First-principles data

crystal & symmetry & system & method & remark & calculated band gap [eV] & expt. \\
\hline
indium gallium aluminum arsenide (InGa$_2$AlAs$_4$) & P$\bar{4}$2m & - & DFT-PBEsol & - & 0.43 & - \\
copper tin telluride (CuSn$_2$Te$_3$) & Immm & - & vdW-DF3-opt2 & - & 0.00 & - \\
gadolinium molybdenum oxide (Gd$_2$MoO$_6$) & I$\bar{4}$2m & at 4 GPa & DFT-r2SCAN & - & 3.51 & Gd2MoO6 (C2/c) at ambient pressure: band gap 3.28 eV (powder, absorption edge from reflection spectrum) \\
manganese aluminum titanium oxide (MnAl$_2$TiO$_6$) & R3 & +1% biaxial strain in the (0001) plane & DFT-PBEsol & not the ground state & 1.04 & - \\
Sn3Zn2Te5 & R-3m & at 6 GPa & DFT-HSE06 & - & 0.00 & - \\
TiGeO$_4$ & C2/m & C2/m order with 25% unlike pairs & DFT-HSE06 & - & 4.40 & - \\
GaSe2 & P1 & - & DFT-HSE06 & - & 1.53 & - \\
beryllium mercury selenide (BeHg$_4$Se$_5$) & I$\bar{4}$ & +0.8% biaxial strain in the (100) plane & DFT-r2SCAN & doubtful: the gap is so narrow that the bands may be crossed or inverted & 0.05 & - \\
scheelite-type MoCaO$_4$ & I4$_1$/a & - & ωB97X & - & 10.21 & band gap 3.79 eV (tetragonal scheelite, powder, UV-vis diffuse reflectance) \\
cadmium phosphide (CdP$_2$) & Pna2$_1$ & -1% biaxial strain in the (100) plane & DFT-HSE06 & - & 2.11 & unstrained CdP2 (phase not stated): band gap 1.93 eV (approximate) \\
intermetallic MnPt$_3$ & P4/mmm & - & rSCAN & not the ground state & 0.00 & - \\
VWS3Se & P3m1 & at 8 GPa & r²SCAN+D3(BJ)-ATM & - & 0.00 & - \\
scandium manganese silicide (ScMnSi) & Pnma & on the lattice of ScMnGe & MVS & - & 0.00 & - \\
Pd3In2Sn3 & R-3m & at 10 GPa & DFT-HSE06 & - & 0.00 & - \\
Ba2IrNiO6 & Fm-3m & - & DFT-HSE06 & doubtful & 1.69 & - \\
Ti$_4$B$_2$SnPb & P2/m & - & DFT-HSE06 & - & 0.00 & - \\